According to PBE+D3(BJ), hexagonal GaS has a volume of 21.5 Å³ per atom. When it is measured, the volume is 21.57 Å³/atom (diffraction).
At the SCAN level, A15 Cr$_{3}$Si shows a density of states within about 0.4 eV of the Fermi level of 0.650 states/eV per atom.
At the HSE06 level, the (111) surface of diamond-cubic Ge (Fd-3m) (6.7 Å film, hydrogen-capped) shows an ionization potential of 5.04 eV.
At the LDA level, the (010) surface of Al4PAs3 (Cm) (6.0 Å film) (remark: doubtful: it includes the strain energy of another functional's geometry) shows a surface energy of 0.91 J/m².